Calculated properties

We ran DFT-PBEsol on ordered Ge0.25Si0.75 in P3m1 (remark: without LO-TO splitting) and found that its ω_max(Γ) is 488 cm^-1. Experiment gives Ge0.25Si0.75 (diamond-type random alloy, Fd-3m) a highest zone-centre phonon of 502 cm⁻¹ (film, 300 K, Raman scattering).
We ran DFT-PBEsol on ordered AlP0.5Sb0.5 in P3m1 (-1.5% uniaxial deformation along [11-20], cell otherwise fixed) (remark: without LO-TO splitting) and found that its ω_max(Γ) is 417 cm^-1.